Compound, Space group, Case, Method, Result, observed
CaHgSn, -, "thin film exposing the (101̄0) face, ca. 8 Å thick, outermost mercury exchanged for gold", PBEsol+D3(BJ), density of states within about 0.2 eV of the Fermi energy 0.501 states/eV per atom, -
NbRu₃ (0001) surface, P6₃/mmc, 4.3-Å-thick slab, rVV10, density of states within about 0.2 eV of the Fermi energy 1.300 states/eV per atom, -
Tb₂Pd₂In, P4/mbm, -, hybrid DFT (HSE06), density of states within about 0.2 eV of the Fermi energy 0.481 states/eV per atom; spin polarisation near the Fermi level 13.01 %; maximum local spin moment 6.068 Bohr magnetons, "ordered moment = 8.7 μB (for Tb, 1.7 K, neutron powder diffraction)"
TiNbMnRu, P4mm, -, r²SCAN+rVV10, density of states within about 0.2 eV of the Fermi energy 0.286 states/eV per atom, -